DFT results

r2SCAN+rVV10 run on Ba(OH)Br·2H2O (P4/nmm, No. 129) finished: modulus of rigidity (G) = 14 GPa, tensile modulus = 37 GPa
r2SCAN meta-GGA run on GdPtCu3Be (P-6m2) finished: modulus of rigidity (G) = 33.8 GPa, tensile modulus = 94 GPa
r2SCAN meta-GGA run on L12 Ni3Pd (Pm-3m) finished: density = 9.99 g/cm^3, ΔE vs. competing phases = 44 meV/atom, cohesive energy Ec = 4.48 eV atom⁻¹, N(EF) = 1.24 per eV per atom
r2SCAN+rVV10 run on Fe2HfBr10 (C2/m) finished: ΔEf = -1.00 eV atom⁻¹
r2SCAN meta-GGA run on KLaPdO4 (P4/nmm, No. 129) finished: V/N = 14.6 A^3/atom
HSE06 hybrid DFT run on ordered Hf0.5Ti0.5O (P-6, No. 174) finished: calculated E_gap = 0.00 eV
r2SCAN meta-GGA run on 1T-HfSe2 (P-3m1) finished: ΔEf = -1.55 eV atom⁻¹
HSE06 hybrid DFT run on Bi2WO6 (bismuth tungstate) (Aea2, No. 41) finished: calculated E_gap = 3.32 eV
r2SCAN meta-GGA run on Li6ZnGe2 (P3m1, No. 156) finished: net magnetization = 0.00 Bohr magnetons per atom
r2SCAN+rVV10 run on ZrNCl (zirconium nitride chloride) (R-3m, No. 166), (0001) facet finished: ionization energy = 6.87 eV
a study of an altermagnet's splitting in HSE06 (with r2SCAN+U's k-mesh correction) run on Li2Ni4TeO8 (I4/mmm, No. 139) finished: mean AM spin splitting at the HSE06 level = 0.018 eV
optB86b-vdW run on SiHF3 (trifluorosilane) (Cmm2, No. 35) finished: net magnetization = 0.00 Bohr magnetons per atom
r2SCAN+rVV10 run on aurivilliusite (Hg2OI) finished: V/N = 25.2 A^3/atom [observed: volume 25.21 Å³/atom (diffraction)]
GGA-PBEsol run on CaTc2Si2 (I4/mmm) finished: net magnetization = 0.00 Bohr magnetons per atom
GGA-PBE run on Fe3Co4As (Im-3m), transition: Curie finished: energy of the disordered local moment (DLM) state above the ordered state = 159 meV per spin, fraction of the local moment magnitude retained in the spin-disordered state = 83 %, pressure change on spin disordering = -2.2 GPa
r2SCAN meta-GGA run on LiRh2O4 (Fd-3m) finished: B0 = 125 GPa
HSE06 hybrid DFT run on LiTlGe2O6 (P-31c, No. 163) finished: calculated lowest direct bandgap = 2.53 eV
GGA-PBE run on KLi2Te2 (I4/mmm, No. 139) finished: ΔEf = -0.89 eV atom⁻¹
HSE06+D3 run on CaZn2BiSb (P3m1, No. 156) finished: V/N = 25.0 A^3/atom
GGA-PBE run on Ti6CoIr (Pm-3, No. 200) finished: ΔEf = -0.35 eV atom⁻¹
r2SCAN+D4 run on (C4H4N2)(Br2) (Immm, No. 71) finished: density = 2.20 g/cm^3
r2SCAN+rVV10 run on hexagonal perovskite rubidium nickel chloride finished: ΔEf = -1.64 eV atom⁻¹
r2SCAN+rVV10 run on Cs2Be3TeS3 (Cc) finished: ΔEf = -1.16 eV atom⁻¹
r2SCAN+D4 run on Cu3(TeO3)2F2 (C2/m) finished: maximum local moment m_max = 0.71 μ_B, magnetization = 0.07 T, magnetic energy difference ΔE = E_other − EFM (lowest-energy other order) = -7 meV per magnetic atom
r2SCAN meta-GGA run on Ti2VB6 (P6/mmm, No. 191) finished: density = 4.73 g/cm^3, ΔE vs. competing phases = 8 meV/atom, cohesive energy Ec = 6.68 eV atom⁻¹, N(EF) = 0.27 per eV per atom
r2SCAN+rVV10 run on BiCdO2I (C2/m, No. 12) finished: density = 7.31 g/cm^3, ΔE vs. competing phases = 8 meV/atom, cohesive energy Ec = 3.39 eV atom⁻¹
r2SCAN meta-GGA run on TiNiGe (R3m, No. 160) finished: ΔEf = -0.70 eV atom⁻¹
r2SCAN+rVV10 run on Rb5S2Cl (P21/c, No. 14) finished: ΔEf = -1.46 eV atom⁻¹
GGA-PBE run on Li3Mg (Fm-3m) finished: V/N = 20.2 A^3/atom
r2SCAN+rVV10 run on NaLaHf2O6 (Fm-3m, No. 225) finished: ΔEf = -3.45 eV atom⁻¹
r2SCAN+rVV10 run on Ni2MnSe3 (P-6m2, No. 187) finished: V/N = 17.0 A^3/atom
r2SCAN+D4 run on LuBr3 (P63/mmc) finished: density = 2.47 g/cm^3, ΔE vs. competing phases = 148 meV/atom [observed: LuBr3 (R-3): density 5.17 g/cm³ (given as specific gravity)]